{"formula": "La3Al", "sg": "Pm-3m", "case": "on the lattice of La3In", "xc": "PBE", "density of states within about 0.2 eV of the Fermi level [states/eV per atom]": 1.454, "mean Fermi velocity [10⁵ m/s]": 2.894}
{"formula": "silver sulfide", "sg": "Pn-3m", "xc": "PBEsol", "Poisson's ratio (Hill average)": 0.495, "longitudinal speed of sound in a polycrystal [km/s]": 3.199, "transverse speed of sound in a polycrystal [km/s]": 0.328, "elastic Debye temperature [K]": 38.10, "experiment": "Ag2S (α, monoclinic, P21/c): Debye temperature 70 K"}
{"formula": "TiSnS₄", "sg": "Imma", "case": "-4.5% biaxial strain in the (001) plane", "xc": "PBEsol", "energy relative to the unstrained cell [meV/atom]": 23.56, "mean in-plane stress, positive in tension [GPa]": -4.233}
{"formula": "cadmium selenide", "sg": "P6₃/mmc", "xc": "revPBE+D3(BJ)", "shear modulus (Hill average) [GPa]": 16.11, "Young's modulus (Hill average) [GPa]": 44.86, "energy relative to the rocksalt structure [meV/atom]": 41.21, "Poisson's ratio (Hill average)": 0.392, "longitudinal speed of sound in a polycrystal [km/s]": 3.600, "transverse speed of sound in a polycrystal [km/s]": 1.516, "experiment": "CdSe (P63mc): shear modulus 15.29 GPa (polycrystal, 295 K, from pulse-echo speeds of sound), Young's modulus 41 GPa (polycrystal, 298 K), Poisson's ratio 0.37, longitudinal speed of sound 3.57 km/s (single crystal, low temperature, resonant Brillouin scattering), transverse speed of sound 1.54 km/s (single crystal, 300 K, piezoelectrically active shear mode)"}
{"formula": "Rb₃InO₂", "sg": "R-3c", "case": "on the lattice of Rb3AuO2", "xc": "PBE", "mean distance to the nearest neighbour [Å]": 2.446, "mean distance from the In site to its 2 nearest neighbours [Å]": 2.177}
{"formula": "GaAlSb2", "sg": "Pm", "xc": "PBEsol", "lattice constant a [Å]": 7.507, "lattice constant b [Å]": 4.356, "lattice constant c [Å]": 10.62, "density [g/cm³]": 4.880, "mean distance to the nearest neighbour [Å]": 2.653, "β of the conventional cell [°]": 90.15}
{"formula": "KMnP", "sg": "P4/nmm", "case": "-3% biaxial strain in the (001) plane", "xc": "PBE", "remark": "not the ground state", "density of states within about 0.2 eV of the Fermi level [states/eV per atom]": 0.648, "spin polarisation near the Fermi level [%]": -34.32, "largest spin moment on one atom [μB]": 1.687, "energy relative to the unstrained cell [meV/atom]": 12.13, "mean in-plane stress, positive in tension [GPa]": -2.402, "experiment": "unstrained KMnP (P4/nmm): ordered moment 3.96 μB (powder, for Mn, 12 K, neutron diffraction)"}
{"formula": "PdRu3SiGe3", "sg": "Pm", "xc": "PBEsol", "formation energy [eV/atom]": -0.4}
{"formula": "TiNbSi₄", "sg": "F222", "case": "+1.5% biaxial strain in the (100) plane", "xc": "PBEsol", "volume [Å³/atom]": 14}
{"formula": "Li₂PdAu", "sg": "Fm-3m", "xc": "rVV10", "elastic constant C44 [GPa]": 41.89, "Poisson's ratio (Hill average)": 0.400}
{"formula": "WPtSi", "sg": "Pnma", "xc": "r2SCAN", "density of states within about 0.4 eV of the Fermi level [states/eV per atom]": 0.516}
{"formula": "Ti2CN", "sg": "P4/mmm", "case": "at 8 GPa", "xc": "GFN1-xTB (tight binding)", "volume [Å³/atom]": 9}